{"formula": "orthorhombic TaGe2", "sg": "Fddd", "xc": "HSE06", "volume [Å³ per atom]": 16.1, "measured": "TaGe2 (P6222): volume = 15.79 Å³/atom (diffraction)"}
{"formula": "cubic NbTi3N", "sg": "Pm-3m", "xc": "r²SCAN+SOC", "volume [Å³ per atom]": 14.5}